crystal & symmetry & system & measured & method & remark & ω$_{max}$(Γ) [cm^-1] \\
\hline
Cd₃SSeTe & P3m1 & - & - & Stillinger-Weber (force field) & without LO-TO splitting & 351 \\
orthorhombic MgPb & Pmma, #51 & (001) in-plane biaxial strain of +3%, no out-of-plane cell relaxation & - & DFT-PBE & without LO-TO splitting & 154 \\
cubic MgO & Fm$\bar{3}$m, #225 & (111) in-plane biaxial strain of +4.5%, no out-of-plane cell relaxation & unstrained MgO (rocksalt, Fm-3m): highest zone-centre phonon = 396 cm⁻¹ (single crystal, 300 K, infrared spectroscopic ellipsometry) & DFT-PBEsol & without LO-TO splitting & 310 \\
MoS$_2$ & - & isolated sheet, under an in-plane biaxial strain of +0.8% & - & DFT-PBEsol & without LO-TO splitting & 469 \\